Calculated properties

formula	space group	measured	method	calculated band-gap energy [eV]
sodium bismuth tungstate	I-4	NaBiW2O8 (alloy, I41/a): band gap = 3.47 eV (optical absorption)	G0W0 with spin-orbit coupling	4.2